DFT results

According to HSE06@PBE, Ge2OF2 (C2/m) (-1.5% biaxial strain in the (001) plane) has a computed smallest direct gap of 4.274 eV.
According to GGA-PBEsol, YLuO3 (P3m1) has a bulk modulus B_0 of 159 GPa.
According to r²SCAN, AlLuO3 (Imma, #74) has an atomic volume of 9.9 Å³/atom.
According to GGA-PBE, CuFeMnNi (Pmmm, #47) (same cell size and shape as FeMnPdNi) has a N(E) within ~0.2 eV of E_F of 1.074 states/eV per atom, an average Fermi velocity of 2.764 10⁵ m/s, a spin polarisation in the vicinity of the Fermi level of -69.15 % and a highest spin moment of any atom of 3.460 μ_B.
At the r2SCAN+D3(BJ) level, AgCl2Li (R3m, #160) shows a computed smallest direct gap of 2.781 eV.
At the GGA-PBEsol level, Hf5NbC6 (C2/m) (-2% biaxial strain in the (001) plane) shows a N(E) within ~0.4 eV of E_F of 0.190 states/eV per atom.
According to GGA-PBEsol, O3-type CrNaS2 ((0001) biaxial strain, ε = -2%) has a highest spin moment of any atom of 2.859 μ_B, an energy relative to the unstrained structure of 7.009 meV per atom and an average in-plane stress (σ_xx + σ_yy)/2 (tensile > 0) of -3.166 GPa. Measurements on unstrained CrNaS2 (O3-type layered, rhombohedral, R-3m) find an ordered moment of 3 μB (for Cr, quoted experimental value).
At the MACE-MPA-0 (machine-learned potential) level, MoN2V (P-3m1, #164) ((0001) biaxial strain, ε = +1.2%) shows an energy relative to the unstrained structure of 4.739 meV per atom and an average in-plane stress (σ_xx + σ_yy)/2 (tensile > 0) of 6.465 GPa.
According to GGA-PBE, rocksalt ClLi (Fm-3m, #225) ((001) biaxial strain, ε = -1%) has an energy relative to the unstrained structure of 0.685 meV per atom and an average in-plane stress (σ_xx + σ_yy)/2 (tensile > 0) of -0.651 GPa.
According to HSE06@PBE, CdMg3O6Zn2 (Pm, #6) (uniaxial strain ε = -2.4% along [010]) has a computed band-gap energy of 2.74 eV.
At the GGA-PBEsol level, IrNi3Si8 (Cmmm, #65) shows a N(E) within ~0.4 eV of E_F of 0.244 states/eV per atom.
According to GGA-PBEsol, LiPdAl2 (Fm-3m) (at 5 GPa) has an atomic volume of 13.4 Å³/atom. As measured, LiPdAl2 (Fm-3m) at ambient pressure has a volume of 13.81 Å³/atom (diffraction).